Computed values

According to GGA-PBE, LaBiAl2O6 [R32] (-1.5% biaxial strain in the (0001) plane) has an energy relative to the unstrained cell of 7.005 meV/atom and a mean in-plane stress, positive in tension of -6.551 GPa.

According to WC, tetragonal In3SbP2 [#119] ((110)-plane biaxial strain: -1%) (remark: without LO-TO splitting) has a top optical phonon of 304 cm⁻¹. In the lab, In3SbP2 (alloy, F-43m) shows a highest zone-centre phonon of 295 cm⁻¹ (film, room-temperature Raman scattering).

At the r2SCAN meta-GGA level, orthorhombic PbSi4CGe4 [#44] shows a longest distance from C to its first shell of neighbours of 2.078 Å.

According to PET-OMAD-S (machine-learned potential), rhombohedral AuPd3 [#166] has a volume of 15 Å³ per atom.